Computed values

## orthorhombic SrMgSi [Pnma]
LAK results
energy of formation: -0.39 eV per atom

## orthorhombic Pb4Ti2Sb2O13 [Imm2]
r²SCAN+rVV10 results
energy of formation: -2.09 eV per atom

## tetragonal CaPt2In7 [I4/mmm]
r²SCAN+rVV10 results
energy of formation: -0.53 eV per atom

## NaLiS [P4/nmm]
r2SCAN results
energy of formation: -1.41 eV per atom

## monoclinic BaP3 [C2/m]
r²SCAN+rVV10 results
energy of formation: -0.82 eV per atom

## half-Heusler ZrRhSb
r²SCANh results
energy of formation: -1.26 eV per atom

## trigonal ScRh3Al2 [P-3m1]
r2SCAN results
energy of formation: -1.16 eV per atom

## orthorhombic Ti4BeN2 [Cmcm]
r2SCAN results
energy of formation: -1.28 eV per atom

## verneite (Na2Ca3Al2F14)
r2SCAN results
energy of formation: -3.89 eV per atom

## tetragonal TiFeNi6 [P4/mmm]
r2SCAN results
energy of formation: -0.26 eV per atom

## Co3(AsO4)2·8H2O [C2/m]
r²SCAN+U+rVV10 results
energy of formation: -1.22 eV per atom

## B2 TiCo, spin-restricted
r2SCAN results
energy of formation: -0.25 eV per atom
measured: TiCo (Pm-3m): formation enthalpy -82.6 kJ/mol (298 K, direct synthesis calorimetry)